First-principles data

* NaCl-type thallium monoiodide: DD-r²SCANH calculated E_gap 3.33 eV; vs experiment: TlI (Cmcm): band gap 2.79 eV
* indium mononitride, applied [11̄00]–[0001] shear of +1.5%: DFT-HSE06 calculated E_gap 0.67 eV; vs experiment: unstrained InN (P63mc): band gap 0.7 eV (300 K, direct)
* FrLaO₂ (space group P6₃/mmc, no. 194): DFT-r2SCAN calculated E_gap 3.32 eV
* CrCoPt2 (space group P4/mmm): MS-PBEl calculated E_gap 0.00 eV
* BaSr2HfSn2O9 (space group P3m1): GW (G0W0 from r²SCAN) calculated E_gap 5.03 eV
* NbPd₂ (space group Immm, no. 71): DFT-r2SCAN calculated E_gap 0.00 eV
* RbMgH₂Cl (space group P4/mmm, no. 123): DFT-HSE06 calculated E_gap 2.90 eV
* BaAl₂H₂ (space group P3̄m1, no. 164), same cell size and shape as BaGa₂H₂: HSEsol calculated E_gap 0.00 eV
* RbBa₂SbO (space group P4/mmm, no. 123), same cell size and shape as KBa₂SbO: DFT-r2SCAN calculated E_gap 0.56 eV
* HfPd₂Si (space group P6₃/mmc, no. 194): DFT-HSE06 calculated E_gap 0.00 eV
* Hf2ZrCN2 (space group P3m1), +1.5% uniaxial strain along [11-20]: DFT-HSE06 calculated E_gap 0.00 eV
* Ni₂AgSn (space group P6₃/mmc, no. 194): LAK calculated E_gap 0.00 eV
* Y3InN (space group Pm-3m): AM05+U calculated E_gap 0.00 eV
* CdZnHg₂STe₃ (space group Amm2, no. 38): rSCAN calculated E_gap 0.21 eV
* Y₃PdAg₂ (space group P4/mmm, no. 123), pressurized to 1.5 GPa: rev-vdW-DF2 calculated E_gap 0.00 eV
* Cd3Zn2Te5 (space group R3m): DFT-HSE06 calculated E_gap 1.60 eV; vs experiment: Zn0.40Cd0.60Te (alloy, F-43m): band gap 1.84 eV (film, 4.5 K, exciton photoluminescence plus binding energy)
* Ta₂NbRu₆Pt₃ (space group C2/m, no. 12): HSEsol calculated E_gap 0.00 eV
* Ni2PtCo (space group P4/mmm): SCAN calculated E_gap 0.00 eV
* HgSc₄As₄S (space group R3m, no. 160): DFT-HSE06 calculated E_gap 2.18 eV
* CdGa₄Bi₄Te (space group R3m, no. 160), (112̄0)-plane biaxial strain: +3%, cell clamped out of plane: DFT-r2SCAN calculated E_gap 0.00 eV
* ZnInSn (space group P4/nmm), on the lattice of ZnInGa: DFT-HSE06 calculated E_gap 0.00 eV
* ZnAg₃ (space group Pmmm, no. 47): DFT-HSE06 calculated E_gap 0.00 eV
* Fe4HfSi3 (space group P4/mmm): DFT-HSE06 (remark: doubtful) calculated E_gap 0.67 eV
* post-perovskite CaPtO₃: AM05 calculated E_gap 1.17 eV
* CsBiS₂ (space group R3̄m, no. 166): DFT-HSE06 calculated E_gap 1.90 eV; vs experiment: CsBiS2 (γ): band gap 1.1 eV
* Sc2NbGaC (space group P4/mmm): DFT-PBEsol calculated E_gap 0.00 eV
* Na₂AsH (space group I4mm, no. 107): mTASK calculated E_gap 3.17 eV
* Pb₂AlTaO₆ (space group Fm3̄m, no. 225): SCAN+rVV10 calculated E_gap 3.04 eV
* PtNiAgAl3 (space group P4mm), on the lattice of PtNiCuAl3: DFT-HSE06 calculated E_gap 0.00 eV
* Sc₂InN₃ (space group P3̄m1, no. 164), under biaxial strain of -2.4% in the (0001) plane: DFT-HSE06 calculated E_gap 1.91 eV
* Mn3Pb (space group Pm-3m): DFT-HSE06 (remark: not the ground state) calculated E_gap 0.00 eV
* Si₅GeSn₄ (space group I4̄m2, no. 119), pressurized to 2 GPa: PBEsol+D3(BJ) calculated E_gap 0.15 eV